DFT results

r2SCAN meta-GGA predicts that BaAgSb in P-6m2 has an energy of formation of -0.92 eV per atom.
r2SCAN meta-GGA predicts that TlScSnS3 in P3m1, no. 156 has a net moment of 0.00 μB per atom.
LDA against the same structure predicts that Mg(OH)2 in Fdd2, no. 43 (compare: structure) has an energy in LDA above the lower structure in its try's report of 15 meV per atom.
r2SCAN meta-GGA predicts that Rb2Nb3Tc3Te6 in Pm, no. 6 has an energy of formation of -0.68 eV per atom.
r2SCAN meta-GGA predicts that Mn2Co4InSb in P4/mmm, no. 123 has an energy of formation of -0.09 eV per atom.
r2SCAN meta-GGA gives NaReO3 in P-1, no. 2 an energy of formation of -1.74 eV per atom.
HSEsol predicts that NaLiSnTe2 in P4/nmm, no. 129 has an energy of formation of -0.76 eV per atom.
In the lab, VPt2 (Immm) shows a volume of 14.39 Å³/atom (diffraction). DFT (PBEsol) predicts that VPt2 in Cmcm, no. 63 has a volume of 14.2 Å³ per atom.
r2SCAN meta-GGA predicts that Sc6NiRuGa in Immm, no. 71 has an energy of formation of -0.46 eV per atom.
r2SCAN+U predicts that KCuNiF6 in P42/mmc, no. 131 has a volume of 12.9 Å³ per atom.
DFT (PBE) gives LaHfIr in P4/nmm, no. 129 a volume of 24.8 Å³ per atom.
r2SCAN meta-GGA gives LiCrMoCl7 in Pc, no. 7 an energy of formation of -1.50 eV per atom.
r2SCAN+rVV10 predicts that Rb2Ge2O3 in I213, no. 199 has a computed band gap of 1.96 eV.
r2SCAN meta-GGA gives FeV2O6 in P42/mnm, no. 136 (remark: the magnetic order is undecided) a largest atomic moment of 3.71 μB, a magnetisation of 0.00 T and a lead of parallel spins over the best other order of -26 meV per magnetic atom.
r2SCAN meta-GGA predicts that MnCoRhSb in F-43m, no. 216 has a shear modulus of 71 GPa and a Young's modulus of 187 GPa.
r2SCAN meta-GGA predicts that Cs2NiO2 in R-3m (remark: the magnetic order is undecided) has a largest atomic moment of 1.26 μB, a magnetisation of 0.15 T and a lead of parallel spins over the best other order of 0.0 meV per magnetic atom.
HSE06 hybrid DFT gives Ca3AsN in Pnma a computed band gap of 1.68 eV.
r2SCAN+U+rVV10 gives K2MoCl6 in I4/m, no. 87 a computed least direct gap of 1.33 eV.
HSE06 hybrid DFT gives LiAlTe2 in Pna21, no. 33 an energy of formation of -0.86 eV per atom.
HSE06 hybrid DFT predicts that LaY3Be2O8 in P21, no. 4 has a computed band gap of 5.93 eV.
r2SCAN meta-GGA gives LuWO4Cl in P-1, no. 2 a density of 6.46 g/cm³, an energy above competing phases of -18 meV/atom and a cohesive energy of 6.37 eV/atom.
In the lab, CaCO3 (calcite, R-3c) shows a formation enthalpy of -1206 kJ/mol, or -2.5 eV/atom (298 K). DFT (PBE) gives CaCO3 in P212121, no. 19 an energy of formation of -2.26 eV per atom.
a learned potential (on structures that it relaxed and DFT didn't) predicts that NaLaO2 in Pmmn, no. 59 (ion: Na, by: vacancy, directions: 1) has a migration barrier for Na by vacancies, by a learned potential of 0.83 eV.
HSE06 hybrid DFT gives RaCa2Bi2 in P-3m1, no. 164 a computed band gap of 1.57 eV.